Calculations on NbTi2K3O8 (P-3m1, #164) with r2SCAN yield an electrons per atom (filled shells, O 2p) of 4.9 and a band centre from the valence band top (filled shells, O 2p) of -1.87 eV.
Calculations on C10H10O6 (P-1, #2) with r2SCAN+rVV10 yield a formation energy of -0.5 eV/atom.
Calculations on SrH2BrF8 (P-1) with r2SCAN yield a computed band gap of 1.0 eV.
With r2SCAN, we obtain for Al2CoFe2B2 (Cmmm, #65) a states at the Fermi level per eV per atom of its element (Fe 3d) of 0.50, a states at the Fermi level per eV per atom of its element (Co 3d) of 0.25, a states at the Fermi level per eV per atom of its element (Al 3p) of 0.10 and a states at the Fermi level per eV per atom of its element (B 2p) of 0.12.
With r2SCAN, we obtain for P-phase NbNaO3 a field gradient Vzz (Nb) of 2.87 ×10²¹ V/m², a field gradient's asymmetry (Nb) of 0.85, a quadrupole coupling size (Nb) of 22.2 MHz and a highest NQR line (Nb) of 3.48 MHz. Measurements on NbNaO3 (Pmc21) find a field gradient asymmetry of 0.7 (for Nb, give or take 0.1, by nuclear magnetic resonance) and a quadrupole coupling of 20.3 MHz (for Nb, for ⁹³Nb, by nuclear magnetic resonance).
Calculations on SnNiSc2 (P2_1/m, #11) with r2SCAN yield a formation energy of -0.6 eV/atom.
With r2SCAN+rVV10, we obtain for Re3TlBr10 (C2/m, #12) a nearest neighbours (Re–Re) of 2.42 Å, a nearest neighbours (Re–Br) of 2.43 Å and a nearest neighbours (Tl–Br) of 3.12 Å.
Calculations on scheelite-type VYO4 (I4_1/a, #88) with r2SCAN yield an electron mass (in the ab plane) of 2.7 m_e and an electron mass (along c) of 21 m_e.
With r2SCAN+rVV10, we obtain for BiAuRb2 (Cmcm, #63) a hole mass (along b) of 1.3 m_e, a hole mass (along c) of 2.5 m_e and a hole mass (along a) of 2.8 m_e.
Calculations on Ba4Y2Cu5PdO14 (Pmmm) with r2SCAN+U yield a states at the Fermi level of 0.28 per eV per atom.
Calculations on NaCl-type BaPo with r2SCAN+rVV10 yield a mean Bader charge (Ba) of 1.38 e and a mean Bader charge (Po) of -1.38 e.
Calculations on BiLa6Se3S2 (C2/m, #12) with r2SCAN+rVV10 yield a reflectance (450 nm) of 22 %, a reflectance (550 nm) of 23 %, a reflectance (633 nm) of 17 % and a reflectance (650 nm) of 17 %.
With r2SCAN, we obtain for Ba2Ca2Zn (I4/mmm) a site moments (Zn) of 0.09 μB.
With r2SCAN with spin–orbit coupling, we obtain for TaOF3 (P4_2/mnm, #136) a r2SCAN gap with the coupling of 4.53 eV.
With r2SCAN, we obtain for Ca2IrZnC (P4/mmm) a volume of 20 Å³/atom.
With r2SCAN, we obtain for Ti2ON2 (P1, #1) a nearest neighbours (Ti–N) of 1.90 Å and a nearest neighbours (Ti–O) of 1.94 Å.
With r2SCAN+U, we obtain for Ba3CrZr2O9 (C2/m) a field gradient Vzz (Cr) of -7.93 ×10²¹ V/m², a field gradient's asymmetry (Cr) of 0.05, a quadrupole coupling size (Cr) of 28.8 MHz, a highest NQR line (Cr) of 14.4 MHz, a field gradient Vzz (Zr) of -2.18 ×10²¹ V/m² and a field gradient's asymmetry (Zr) of 0.31.
Calculations on FePd6Sb (P4/mmm) with r2SCAN yield a formation energy of -0.3 eV/atom.
With r2SCAN, we obtain for Pt3NbMg2 (P4/mmm, #123) a states at the Fermi level per eV per atom of its element (Nb 4d) of 1.02 and a states at the Fermi level per eV per atom of its element (Pt 5d) of 0.22.
With r2SCAN, we obtain for K3NaBe2F8 (P-3m1) a hole mass (in the ab plane) of 37 m_e and a hole mass (along c) of 11 m_e.
Calculations on Y2CaTe3 (P-3m1, #164) with r2SCAN+rVV10 yield a bulk modulus of 57 GPa.
With r2SCAN+U+rVV10, we obtain for MoVO5 (P4/n, #85) a mean Bader basin volume (V) of 7.4 Å³, a mean Bader basin volume (Mo) of 10.6 Å³ and a mean Bader basin volume (O) of 14.1 Å³.
Calculations on Al3PtZr3Si2 (P-62m, #189) with r2SCAN yield a computed band gap of 0.0 eV.
Calculations on SnGa3Ir4Ca2 (P-4m2, #115) with r2SCAN yield a unscreened plasma energy of free electrons of 4.14 eV, a least unscreened plasma energy over polarisations of 2.90 eV, a lowest plasmon of 13.43 eV, a plasmonic quality −ε1/ε2 at 633 nm of 0.16, a sunlight absorbed by an opaque piece of 39 % and a daylight through a 10 nm film of 22 %.
Calculations on Ti5LaSr4O15 (C2/m, #12) with r2SCAN+U (remark: metallic, and in good metals electrons carry most of the heat) yield a bulk over shear modulus of 1.66, a longitudinal sound speed of 8.00 km/s, a transverse sound speed of 4.62 km/s, a mean sound speed of 5.13 km/s, a Debye temperature of 667 K and a minimum lattice thermal conductivity of 1.8 W/(m K).
Calculations on Y2AgAl (P4/mmm) with r2SCAN yield a nearest neighbours (Y–Ag) of 3.13 Å and a nearest neighbours (Y–Al) of 3.15 Å.
With r2SCAN+U shifted to the HSE06 gap, we obtain for NiMgAs2O7 (P2_1/c, #14) a refractive index at 589 nm (at 51° from c) of 1.75, a refractive index at 589 nm (at 27° from a) of 1.80 and a refractive index at 589 nm (along b) of 1.81.
With r2SCAN, we obtain for Pd5Sr4P5 (Cmcm, #63) a mean Bader charge (Sr) of 1.43 e, a mean Bader charge (Pd) of -0.42 e and a mean Bader charge (P) of -0.72 e.
Calculations on SrNi3C4O12 (R32, #155) with r2SCAN+U yield a gap slope with pressure of 20.2 meV/GPa, a computed gap slope with log volume of -2.34 eV, a log moment slope with log volume of 0.00 and a hydrostatic bulk modulus of 116 GPa.
With r2SCAN, we obtain for AlPrO3 (R-3c, #167) an elastic constant (C11) of 373 GPa, an elastic constant (C12) of 138 GPa, an elastic constant (C13) of 99.2 GPa, an elastic constant (C33) of 432 GPa, an elastic constant (C44) of 129 GPa and an elastic constant (C14) of 38.3 GPa.
With r2SCAN, we obtain for Sn3Eu2O8 (C2/m, #12) a mean Bader basin volume (Eu) of 19.4 Å³, a mean Bader basin volume (Sn) of 10.6 Å³ and a mean Bader basin volume (O) of 15.3 Å³.
With r2SCAN shifted to the HSE06 gap, we obtain for SnAlAsO6 (P-31c, #163) a refractive index at 589 nm (across c) of 1.95 and a refractive index at 589 nm (along c) of 1.92.